Calculated properties

Compound, Symmetry, Case, Theory, Remark, Result, measured
S4 Sn1 Zr1, #31, -, HLE17, -, harmonic average of the effective mass of holes over crystal directions 0.867 m₀, -
BiGaO3, Pmc21, "(010) surface, 17.6 Å film", MACE-MPA-0+D3(BJ) (machine-learned potential), -, γ_surf 1.05 J m⁻², -
Pd2 Pt5 Y1, #55, "substitutional Zn on the Pd site, substituted fraction x = 1/8", vdW-DF-cx, -, mean density of states in a window of roughly ±0.4 eV centred on EF 0.938 states/eV per atom, -
La1 Ni4 Si1, #65, -, DFT (r2SCAN), -, lattice parameter a 5.209 Å; cell parameter along the b axis 8.222 Å; lattice parameter c 3.958 Å, -
Ga1 Mo1 Ta2, #123, -, hybrid DFT (HSE06), -, mean density of states in a window of roughly ±0.4 eV centred on EF 0.420 states/eV per atom, -
Pd4 Rh1 Y5(101) surface, #123, 10.1 Å thin film, DFT-PBEsol, -, γ_surf 1.53 J m⁻², -
Hf2 Ir1 Mn1(110) surface, #123, 11.2 Å thin film, BEEF-vdW, -, net spin moment 0.30 μB/atom, -
In2 La1 Rh1(001) surface, #63, 15.8 Å thin film, DFT (r2SCAN), -, γ_surf 1.17 J m⁻², -
vanadyl molybdate, #85, -, MS-B86bl, -, mean density of states in a window of roughly ±0.4 eV centred on EF 0.089 states/eV per atom; spin polarization P close to the Fermi level 43.53 %; largest on-site spin moment 0.902 μB, "ordered moment = 0.41 μB (for V, 2 K, neutron powder diffraction)"
Pt2 S1 Se2 Te1, #4, "2D sheet, 1-layer", r2SCAN+rVV10, doubtful, valence band maximum below the vacuum level 5.78 eV, -
Hf1 O6 V2(110) surface, #12, 12.9 Å thin film, HISS, -, theoretical bandgap energy 3.99 eV, -
CoNi3Cu3, R3m, -, DFT (r2SCAN), -, mean density of states in a window of roughly ±0.2 eV centred on EF 0.860 states/eV per atom; spin polarization P close to the Fermi level -66.57 %; largest on-site spin moment 1.946 μB, -
C1 Hf1 N1 Nb1, #156, "neutral Hf vacancy (next to 6 N), 32-atom simulation cell", DFT (r2SCAN), -, average outward movement of the atoms coordinating the defect site 0.105 Å; greatest distance moved by any host atom 0.112 Å, -
Y2Cu2O5, Pnma, "Li substituting for Cu (4-fold site), 1 in 8", DFT (r2SCAN), doubtful, total magnetic moment per cell 1.983 μB; largest on-site spin moment 0.551 μB, -
As5 Ga6 Sb1, #8, -, hybrid DFT (HSE06), -, theoretical bandgap energy 0.75 eV, -
Ge8 Mg15 Pb1, #119, -, DFT (r2SCAN), -, lattice parameter a 8.496 Å; lattice parameter c 13.91 Å, -
rock salt titanium(IV) carbide, #225, "substitutional La on the Ti site, substituted fraction x = 1/16", SOGGA11, -, substitution energy 5.72 eV, -
Ba1 Ca3 Se4, #194, "neutral interstitial Ca, pure-element reservoirs, 48-atom supercell", hybrid DFT (HSE06), doubtful: it includes the strain energy of another functional's geometry, formation enthalpy 3.50 eV, -
Cu1 Ga2 La1 Zn1, #119, "neutral Cu on the Ga site, 25-atom simulation cell", BEEF-vdW, -, mean density of states in a window of roughly ±0.4 eV centred on EF 0.528 states/eV per atom, -
Nb1 Pd5 Zn1, #123, "neutral Zn vacancy, pure-element reservoirs, 28-atom supercell", DFT (r2SCAN), -, formation enthalpy 2.54 eV, -
Hf1 O6 Sr2 Ti1, #12, "substitutional In on the Ti site, substituted fraction x = 1/4", r2SCAN+D3(BJ)-ATM, -, substitution energy 7.46 eV, -
dicalcium stannate, #55, "substitutional Zn on the Sn site, substituted fraction x = 1/4", r2SCAN+rVV10, -, total magnetic moment per cell 2 μB; largest on-site spin moment 0.297 μB, -
Ag4 Al4 Ca1 Sr1, #74, -, PET-MAD-S 1.6 (machine-learned potential), -, transverse wave speed cT in a polycrystalline solid 2.053 km s⁻¹; Debye temperature from elastic constants 247.3 K, -
Co6 Nb1 Pt3 Ti2, #6, "substitutional Cu on the Pt site (next to 8 Co, 2 Nb and 2 Ti), substituted fraction x = 1/6", r2SCAN+rVV10, doubtful: it includes the strain energy of another functional's geometry, substitution energy -0.07 eV, -